DFT results

Compound & Symmetry & System & Theory & Average volume per atom [Å^3/atom] & measured \\
\hline
NaSrTa$_{2}$O$_{6}$ & Cmmm, No. 65 & - & LDA & 12.3 & - \\
Zr5CuPb3 & P63/mcm & at 1 GPa & MACE-MPA-0 (machine-learned potential) & 22.1 & - \\
MgPbSe$_{2}$ & P4mm, No. 99 & at 2 gigapascals & vdW-DF-cx & 25.7 & - \\
Nb$_{3}$V$_{3}$As$_{2}$ & R32, No. 155 & [11$\bar{2}$0] axis strained uniaxially by -0.8% & SevenNet-l3i5 (machine-learned potential) & 15.4 & - \\
IrNi$_{3}$Ge$_{2}$Si$_{2}$ & Pm, No. 6 & - & MACE-MPA-0 (machine-learned potential) & 13.5 & - \\
ordered Ge$_{0.25}$Si$_{0.75}$ & R3m, No. 160 & - & GFN1-xTB (tight binding) & 22.5 & - \\
Pb$_{3}$Bi$_{2}$ & P$\bar{3}$m1, No. 164 & - & PBE & 36.6 & - \\
NiSc & Pm-3m & -3% biaxial strain in the (001) plane & r2SCAN & 15.1 & unstrained NiSc (Pm-3m): volume 15.94 Å³/atom (diffraction) \\
TiCrCo$_{2}$Sb$_{2}$ & R3m, No. 160 & [11$\bar{2}$0] axis strained uniaxially by +0.5% & PBEsol & 16.1 & - \\
Al5B2N7 & R3m & - & r2SCAN & 9.2 & - \\
ordered GeS$_{0.2}$Te$_{0.8}$ & I4/mmm, No. 139 & at 1 gigapascals & PET-OMat-S (machine-learned potential) & 25.4 & - \\
CoNiIn2 & P4/mmm & - & RPBE & 16.0 & - \\
Hg$_{3}$Sb$_{2}$ & Pn$\bar{3}$m, No. 224 & - & r2SCAN & 31.8 & - \\
ZrTaC$_{2}$ & P4/mmm, No. 123 & - & PBE & 12.0 & - \\
Bi$_{3}$Sb$_{2}$Te$_{5}$ & R$\bar{3}$m, No. 166 & - & PET-OMat-S (machine-learned potential) & 32.0 & - \\
BaCu & P6$_{3}$/mmc, No. 194 & under biaxial strain of +2.4% in the (11$\bar{2}$0) plane & PET-MAD-S 1.6 (machine-learned potential) & 36.0 & - \\
In$_{2}$Ga$_{2}$P$_{3}$As & Pmm2, No. 25 & - & LDA & 22.8 & - \\
ZrW$_{2}$MoN$_{4}$ & P2/m, No. 10 & - & PET-OMAD-S (machine-learned potential) & 10.4 & - \\
InLiO & P4/mmm, No. 123 & - & PBEsol & 13.2 & - \\
EuAgBi & P63/mmc & - & PBEsol & 26.5 & volume 27.94 Å³/atom (diffraction) \\
HgZn$_{5}$Se$_{6}$ & Pm, No. 6 & - & Stillinger-Weber (force field) & 23.6 & - \\
ZrTi$_{5}$N$_{6}$ & C2/m, No. 12 & [100] axis strained uniaxially by +2.4% & PBE & 10.2 & - \\
NbTaCSi & R3m, No. 160 & at 10 gigapascals & r2SCAN & 13.5 & - \\
MoGeSi & I4mm & +2% biaxial strain in the (001) plane & PBE & 14.9 & - \\